First-principles data

crystal & symmetry & case & method & remark & result & expt. \\
\hline
Cs$_{2}$InO$_{12}$W$_{3}$ & #166 & - & r²SCAN & - & nearest neighbours (W–O) 1.87 Å; nearest neighbours (In–O) 2.14 Å; nearest neighbours (Cs–O) 3.19 Å & - \\
Co$_{2}$CrGa & #225 & - & r²SCAN & - & colour CIELAB (L*) 80; colour CIELAB (a*) 0.00; colour CIELAB (b*) -5; colour CIELAB (C*) 5 & - \\
CMo$_{2}$SiY & #63 & - & r²SCAN & - & mean Bader charge (Y) 1.82 e; mean Bader charge (Mo) 0.38 e; mean Bader charge (Si) -0.92 e; mean Bader charge (C) -1.65 e & - \\
Rh2Pt6Cu & C2/m & - & r²SCAN & - & states at the Fermi level per eV per atom of its element (Rh 4d) 1.69; states at the Fermi level per eV per atom of its element (Pt 5d) 1.02; states at the Fermi level per eV per atom of its element (Cu 3d) 0.36 & - \\
SbPO4 & Pnma & - & r²SCAN+rVV10 & - & nearest neighbours (P–O) 1.53 Å; nearest neighbours (Sb–O) 2.00 Å & - \\
Cl$_{2}$F$_{5}$Tc & #2 & - & r²SCAN+rVV10 & - & electrons per atom (filled shells, Tc 4d) 4.3; band centre from the valence band top (filled shells, Tc 4d) -4.85 eV; electrons per atom (filled shells, Cl 3p) 4.8; band centre from the valence band top (filled shells, Cl 3p) -2.14 eV; electrons per atom (filled shells, F 2p) 5.4; band centre from the valence band top (filled shells, F 2p) -4.61 eV & - \\
CaAuGaAl2 & I4mm & - & r²SCAN & - & shear modulus 43.5 GPa; Young's modulus 111 GPa; Poisson ratio 0.27; density 6.09 g/cm³; hydrostatic bulk modulus 80.8 GPa; universal anisotropy index 0.19 & - \\
PbFCl-type EuFI & - & 151Eu Mössbauer spectrum & r²SCAN+rVV10 & - & isomer shift against EuF3 (Eu) -14.2 mm/s; quadrupole coupling (Eu) 9.84 mm/s; field gradient Vzz (Eu) 7.83 ×10²¹ V/m²; field gradient's asymmetry (Eu) 0.00 & - \\
Br$_{4}$Hg$_{2}$Pa & #12 & - & r²SCAN+rVV10 & - & energy above hull 135 meV/atom; cohesive energy 3.11 eV/atom; density 6.44 g/cm³; formation energy with spin-orbit coupling -1.043 eV/atom & - \\
CHf$_{4}$N$_{2}$ & #12 & - & r²SCAN & metallic, and in good metals electrons carry most of the heat & bulk over shear modulus 1.62; longitudinal sound speed 5.52 km/s; transverse sound speed 3.22 km/s; mean sound speed 3.57 km/s; Debye temperature 445 K; minimum lattice thermal conductivity 1.2 W/(m K) & - \\
C4H6O3S2 & P21/c & - & r²SCAN+rVV10 & - & electrons per atom (filled shells, S 3p) 4.0; band centre from the valence band top (filled shells, S 3p) -2.05 eV & - \\
In$_{5}$La$_{2}$Ni$_{3}$ & #36 & - & r²SCAN & - & plasma frequency 2.68 eV; rms Fermi velocity 3.06 ×10⁵ m/s; resistivity times mean free path 22.6 ×10⁻¹⁶ Ω m²; lowest plasma frequency 1.88 eV; highest plasma frequency 3.78 eV; resistivity times mean free path along best axis 12.0 ×10⁻¹⁶ Ω m² & - \\
CoLa$_{3}$Y & #12 & - & r²SCAN & - & mean Bader basin volume (La) 34.9 Å³; mean Bader basin volume (Y) 29.7 Å³; mean Bader basin volume (Co) 25.1 Å³ & - \\
K3Na2SnBi3 & Ibca & - & r²SCAN+rVV10 & - & nearest neighbours (Sn–Bi) 2.95 Å; nearest neighbours (Na–Bi) 3.12 Å; nearest neighbours (K–Bi) 3.59 Å & - \\
ThSnS & P4/nmm & - & r²SCAN & - & volume 24.9 Å³/atom & - \\
Ag$_{4}$AlAu$_{5}$ & #123 & - & r²SCAN & - & resistivity times mean free path along worst axis 14.8 ×10⁻¹⁶ Ω m² & - \\
Cs2NaErF6 & Fm-3m & - & r²SCAN & - & volume 18.1 Å³/atom & - \\
Mg4Mo2O9 & C2/c & - & r²SCAN+U & - & bulk modulus 156 GPa & - \\
CuInHfTe3 & Cmcm & - & r²SCAN+rVV10 & - & mean electron effective mass 0.34 m_e & - \\
CuFeGa$_{2}$Pd$_{4}$ & #123 & - & r²SCAN & - & field gradient Vzz (Cu) 1.53 ×10²¹ V/m²; field gradient's asymmetry (Cu) 0.00; quadrupole coupling size (Cu) 8.15 MHz; highest NQR line (Cu) 4.07 MHz & - \\
half-Heusler NiSnU & - & - & r²SCAN & - & electrons per atom (filled shells, U 6d) 3.0; band centre from the Fermi level (filled shells, U 6d) -2.51 eV; electrons per atom (filled shells, U 5f) 2.8; band centre from the Fermi level (filled shells, U 5f) -0.88 eV; electrons per atom (filled shells, Ni 3d) 8.8; band centre from the Fermi level (filled shells, Ni 3d) -2.16 eV & - \\
Al$_{6}$NbTi & #123 & - & r²SCAN & - & mean interband ε2 from 800 to 2500 nm 20 & - \\
NTi$_{2}$ZnZr & #123 & - & r²SCAN & - & unscreened plasma energy of free electrons 3.04 eV; least unscreened plasma energy over polarisations 2.96 eV; lowest plasmon 14.85 eV; sunlight absorbed by an opaque piece 47 %; daylight through a 10 nm film 21 %; width of hyperbolic range 0.00 eV & - \\
Cd$_{2}$Cl$_{9}$MnRb$_{3}$ & #164 & - & HSE & - & sizes of the largest moments within atomic spheres (Mn) 4.47 μB & - \\
Ti2Rh2In3 & R-3m & - & r²SCAN & - & states at the Fermi level per eV per atom of its element (Ti 3d) 0.76; states at the Fermi level per eV per atom of its element (Rh 4d) 0.35; states at the Fermi level per eV per atom of its element (In 5s) 0.11; states at the Fermi level per eV per atom of its element (In 5p) 0.22 & - \\
O$_{6}$Rb$_{4}$ & #1 & - & r²SCAN & - & volume 19.6 Å³/atom & O6Rb4 (I-43d): volume 20.03 Å³/atom (diffraction) \\
InMgPd$_{2}$ & #123 & - & r²SCAN & - & reflectance (450 nm) 39 %; reflectance (550 nm) 54 %; reflectance (633 nm) 76 %; reflectance (650 nm) 79 % & - \\
Sc2RuGa3 & R-3m & - & r²SCAN & - & permittivity at 633 nm (ε1) -0.03; permittivity at 633 nm (ε2) 15 & - \\
LaMg5Ga2 & Immm & - & r²SCAN & - & field gradient Vzz (La) 11.5 ×10²¹ V/m²; field gradient's asymmetry (La) 0.05; quadrupole coupling size (La) 57.4 MHz; highest NQR line (La) 12.3 MHz; field gradient Vzz (Ga) -1.35 ×10²¹ V/m²; field gradient's asymmetry (Ga) 0.16 & - \\
Br$_{6}$Ge$_{2}$Mn & #12 & - & HSE & - & calculated band gap 3.19 eV & - \\
H$_{6}$HfK$_{2}$O$_{6}$ & #148 & - & r²SCAN+rVV10 & - & electrons per atom (filled shells, H 1s) 0.3; band centre from the valence band top (filled shells, H 1s) -5.07 eV & - \\
C$_{13}$H$_{12}$Cl$_{2}$N$_{4}$OS & #2 & - & r²SCAN+rVV10 & - & quadrupole coupling size (S) 42.0 MHz; highest NQR line (S) 22.5 MHz & - \\